gallium indium oxide (GaInO₃) in R3̄ was studied in PBEsol, where its cell volume per atom equals 11.1 Å3/atom. When GaInO3 (P63/mmc) is measured, the volume is 11.42 Å³/atom (diffraction).

In4Al3GaP6As2 in Pm was studied in MACE-MPA-0+D3(BJ) (machine-learned potential), where its cell volume per atom equals 23.5 Å3/atom.

Within CHGNet 0.3.0 (machine-learned potential), AlGaMgO4 in R3m is found to have a cell volume per atom of 10.6 Å3/atom.

Within SevenNet-l3i5+D3(BJ) (machine-learned potential), tungsten disulfide (WS₂) in P6₃/mmc is found to have a cell volume per atom of 17.5 Å3/atom. As measured, it has a volume of 17.68 Å³/atom (diffraction).

Within PET-OMat-S (machine-learned potential), NiAl6 in R-3m is found to have a cell volume per atom of 15.3 Å3/atom.

Within SevenNet-0 (machine-learned potential), pyrite-type palladium diselenide is found to have a cell volume per atom of 20.3 Å3/atom. As measured, PdSe2 (Pbca) has a volume of 21.20 Å³/atom (diffraction).

Pb1 Se1 Sn1 Te1 in I4̄m2 was studied in LDA, where its cell volume per atom equals 28.9 Å3/atom.

Ge3 Se2 Sn2 Te3 in Cm was studied in PBEsol, where its cell volume per atom equals 26.5 Å3/atom.

Within PET-OMat-S (machine-learned potential), hafnium platinum silicide (HfPtSi) in Pnma is found to have a cell volume per atom of 16.2 Å3/atom. In experiments on HfPtSi (Pnma), the volume is 15.91 Å³/atom (diffraction).

Within Tersoff (force field), silicon (Si) in Cmcm is found to have a cell volume per atom of 20.0 Å3/atom. Measurements on Si (Fd-3m) find a volume of 20.02 Å³/atom (diffraction).

indium aluminum nitride (InAl₂N₃) in Pm was studied in PBE, where its cell volume per atom equals 12.3 Å3/atom.

Within PBE+D3(BJ), the Au-Pb compound AuPb₄ in Ccce is found to have a cell volume per atom of 29.0 Å3/atom.

Hg2 Mg2 S1 Te3 in Pmm2 was studied in PET-MAD-S 1.6 (machine-learned potential), where its cell volume per atom equals 31.8 Å3/atom.

titanium(III) oxychloride (TiOCl) in Pmmn was studied in rVV10, where its cell volume per atom equals 16.4 Å3/atom. In the lab, it shows a volume of 17.14 Å³/atom (diffraction).

the Ti-Ta-Al compound Ti₂TaAl₃ in Pmmm was studied in MACE-MPA-0 (machine-learned potential), where its cell volume per atom equals 16.3 Å3/atom.

Sn3SiGe4 in R3 was studied in PBE, where its cell volume per atom equals 25.1 Å3/atom.